1. LuIn3GaN5 (R3m): HSE theoretical direct band gap 1.241 eV
2. NaH2N (P-42_1m, no. 113), -0.5% biaxial strain in the (001) plane: HSE06+D3 theoretical direct band gap 4.072 eV, strain energy per atom 0.133 meV per atom, average of the two in-plane principal stresses (tension taken as positive) -0.280 GPa
3. stannite Cu2HgSiTe4: HISS+SOC theoretical direct band gap 1.004 eV
4. CdAlSbSe (R3m), -2.4% biaxial strain in the (0001) plane: r2SCAN+D3(BJ) theoretical direct band gap 0.804 eV
5. delafossite AgInO2 (R-3m), -0.8% biaxial strain in the (11-20) plane: M08-SO theoretical direct band gap 5.502 eV; vs experiment: unstrained AgInO2 (3-layer polytype, R-3m): smallest direct gap = 3.0 eV (powder, diffuse reflectance)
6. In3Ga2P2As3 (R3m, no. 160): r2SCAN+D3(BJ)-ATM+SOC theoretical direct band gap 0.277 eV
7. GaAl2P2As (Imm2, no. 44): GGA-PBEsol theoretical direct band gap 1.510 eV
8. Mg5ZnO6 (R32, no. 155), +0.5% biaxial strain in the (0001) plane: HSE theoretical direct band gap 4.390 eV
9. ordered ZnSe0.5Te0.5 (P3m1, no. 156): evGW0@PBEsol theoretical direct band gap 1.543 eV; vs experiment: ZnSe0.5Te0.5 (alloy, F-43m): band gap = 2.3 eV
10. Cs2CaCdBi2 (P-4m2): r2SCAN50 theoretical direct band gap 2.654 eV
11. NaBiS2 (I4_1/amd, no. 141): HSE theoretical direct band gap 1.301 eV; vs experiment: NaBiS2 (alloy, Fm-3m): band gap = 1.4 eV (nanostructure, optical absorption)
12. CaZnBr2 (R-3m, no. 166): DSH theoretical direct band gap 4.274 eV
13. rhombohedral BaTiO3 (R3m, no. 160), +1.6% biaxial strain in the (11-20) plane: HSE theoretical direct band gap 4.549 eV; vs experiment: unstrained BaTiO3 (P4mm): smallest direct gap = 3.05 eV (298 K, optical absorption)
14. BeO (I4/m), +3% biaxial strain in the (001) plane: HSE theoretical direct band gap 7.894 eV; vs experiment: unstrained BeO (P63mc): band gap = 10.59 eV (ground-state structure, not zinc-blende; at Γ)
15. wurtzite-derived Zn2PN3, +2% biaxial strain in the (010) plane: HSE theoretical direct band gap 4.763 eV
16. Sr2AlNbO6 (Fm-3m, no. 225), +1% biaxial strain in the (111) plane: rSCAN theoretical direct band gap 3.420 eV